DFT results

cesium niobium oxide Cs3NbO8 (space group I-42m) by PBE (remark: doubtful) → hole effective mass (harmonic mean over directions) 4.938 m0
tin tungsten oxide SnWO5 (space group Pm), +0.5% biaxial strain in the (001) plane by PET-OMat-S (machine-learned potential) → E_strained − E_unstrained 0.648 meV per atom, ⟨σ∥⟩ (tension positive) 1.471 GPa
alpha-NiS (space group P63/mmc), +2.4% biaxial strain in the (11-20) plane by LDA → volume per atom 13 Å3/atom; vs measured: unstrained NiS (P63/mmc): volume 13.71 Å³/atom (300 K, diffraction)
ordered W0.25Mo0.75N (space group P2/m), +1% uniaxial strain along [010], other dimensions held by PBEsol → computed band gap Eg 0.0 eV